Computed values

Within r2SCAN, BaSrPt2Ga2 (P-3m1, no. 164) is found to have a resistivity from phonons at 300 K (in the basal plane) of 24.69 μΩ cm, a resistivity from phonons at 300 K (along c) of 96.57 μΩ cm, an electron-phonon coupling constant λ of 0.566 and an electrons' mean free path at 300 K of 4.987 nm. Within r2SCAN+rVV10, Sn2PtS3Se3 (Cm, no. 8) (at p = 1 GPa) is found to have a volume of 22.5 Å³ per atom. MoSeTe (P3m1, no. 156) was studied in PBEsol+DMFT, where its largest lasting moment of a d shell in the paramagnet equals 0.153 μB, its largest instantaneous moment of a d shell equals 1.850 μB and its mass enhancement of the quasiparticles equals 1.168. Within r2SCAN, WPtCd (P4/nmm, no. 129) is found to have a density of states within about 0.2 eV of the Fermi level of 0.419 states/eV per atom, a shear modulus (Hill average) of 43.06 GPa, a Young's modulus (Hill average) of 118.5 GPa, an elastic constant C11 of 384.2 GPa, an elastic constant C12 of 81.34 GPa and an elastic constant C13 of 86.75 GPa. Within r2SCAN, In2AlAs2Bi (Cm, no. 8) (at the lattice parameters of In2AlAs2Sb) is found to have a lowest optical phonon at the zone centre (negative if imaginary) of 33.63 cm⁻¹. baddeleyite-type TiO2 (P2_1/c, no. 14) ((001) plane strained biaxially by +3%) was studied in PET-MAD-S 1.6 (machine-learned potential) (remark: doubtful; without LO-TO splitting), where its highest zone-center phonon frequency equals 787 cm⁻¹. When unstrained TiO2 (rutile, P42/mnm) is measured, the highest zone-centre phonon is 24.78 THz (B2g mode, Raman scattering). TaAs (I41md) (+3% shear strain between [001] and [110]) was studied in r2SCAN, where its lowest optical phonon at the zone centre (negative if imaginary) equals 124.4 cm⁻¹. Within PBEsol, AlScIn2N4 (P2/m, no. 10) (remark: without LO-TO splitting) is found to have a highest zone-center phonon frequency of 635 cm⁻¹. Within WC, BaBiSbO6 (P312, no. 149) (remark: doubtful) is found to have a hole mass (harmonic mean over directions) of 4.777 m_e. Mg2TiSnO6 (R3) was studied in PBEsol, where its formation energy equals -2.57 eV per atom. Within SevenNet-0 (machine-learned potential), KSrTi2O6 (P4/mmm, no. 123) is found to have a lowest optical phonon at the zone centre (negative if imaginary) of -142.2 cm⁻¹. In5NP2As2 (R3m, no. 160) was studied in r2SCAN+SOC, where its volume equals 24.6 Å³ per atom. Within HSE06, InAuNiSn (P3m1, no. 156) ((11-20) plane strained biaxially by +0.75%) is found to have a density of states within about 0.2 eV of the Fermi level of 0.399 states/eV per atom, a mean Fermi velocity of 9.701 10⁵ m/s and a mean in-plane stress, positive in tension of 0.969 GPa. LaLuCu2O2S2 (P4mm, no. 99) was studied in PBEsol+U, where its calculated smallest direct gap equals 1.873 eV. TaTiSi4 (Amm2, no. 38) was studied in LDA (remark: doubtful: it includes the strain energy of another functional's geometry), where its formation energy equals -0.51 eV per atom. Within optPBE-vdW, CaMg2Cd3 (P4/mmm, no. 123) is found to have a calculated band gap of 0.00 eV. AlN (P4_2/mnm, no. 136) (uniaxially strained by -3% along [110]) was studied in SCAN, where its volume equals 10.6 Å³ per atom. In experiments on unstrained AlN (P63mc), the volume is 10.43 Å³/atom (diffraction). Ir2ZnAl (Fm-3m, no. 225) was studied in OFR2, where its density of states within about 0.2 eV of the Fermi level equals 0.246 states/eV per atom and its mean Fermi velocity equals 9.712 10⁵ m/s. Within r2SCAN+rVV10, PtNi2Al3 (P4/mmm, no. 123) is found to have a volume of 12.6 Å³ per atom. Within PBEsol, CdSeO4 (Pmn2_1, no. 31) (remark: without LO-TO splitting) is found to have a highest zone-center phonon frequency of 864 cm⁻¹. Within SevenNet-l3i5 (machine-learned potential), V2Si (I4/mcm, no. 140) is found to have a shear modulus (Hill average) of 78.21 GPa, a Young's modulus (Hill average) of 207.4 GPa, an elastic constant C11 of 272.1 GPa, an elastic constant C12 of 149.5 GPa, an elastic constant C13 of 156.7 GPa and an elastic constant C33 of 324.1 GPa. Within HSE06, Cu3AuInSn (P3m1, no. 156) is found to have a calculated band gap of 0.00 eV. Within HSEsol, LiRbKSb (F-43m, no. 216) is found to have a volume of 36.1 Å³ per atom. AlGa3P2Sb2 (Pm) was studied in LDA, where its energy of mixing from Al2PSb and Ga2PSb in the Pmc21 structure equals 3.650 meV/atom.